First-principles data

Compound & Space group & System & Method & Calculated E_gap [eV] & expt. \\
\hline
Mg2Rh2P & P4/mbm, No. 127 & - & HSEsol & 0.0 & - \\
Nb6Cd3Ag & Amm2, No. 38 & - & PBEsol & 0.0 & - \\
TiTaPtAl5 & P4/mmm & - & rSCAN & 0.0 & - \\
wurtzite BAs & P6_3mc, No. 186 & (10-10) biaxial strain, ε = +1% & GLLB-SC & 1.5 & unstrained BAs (zincblende, F-43m): band gap 1.83 eV (single crystal, UV-Vis transmission) \\
RhCu2Al3 & P-3m1 & - & HSE03+SOC & 0.0 & - \\
YNi2B2 & C2/c, No. 15 & - & LDA & 0.0 & - \\
Ga2AlN3 & I-4m2, No. 119 & (110) biaxial strain, ε = -0.75% & mBEEF & 2.9 & Ga2AlN3 (alloy, P63mc): band gap 4.09 eV (film, photoluminescence peak) \\
TiRhAs & F-43m, No. 216 & +2% axial strain along [111] at fixed cross-section & HSE06 & 1.6 & - \\
Ga3Al3TeSe2S3 & P31m & +2% biaxial strain in the (0001) plane & r²SCAN+rVV10 & 1.6 & - \\
MgPb2ZnSe4 & P-42m, No. 111 & cell parameters taken from MgCd2ZnSe4 & r2SCAN & 0.3 & - \\
orthorhombic-II HfO2 & - & (001) biaxial strain, ε = -2.4% & evGW0@r²SCAN & 4.9 & unstrained HfO2 (monoclinic, P21/c): band gap 5.8 eV \\
V2PdAgS4 & P-3m1, No. 164 & - & HSE06 & 0.0 & - \\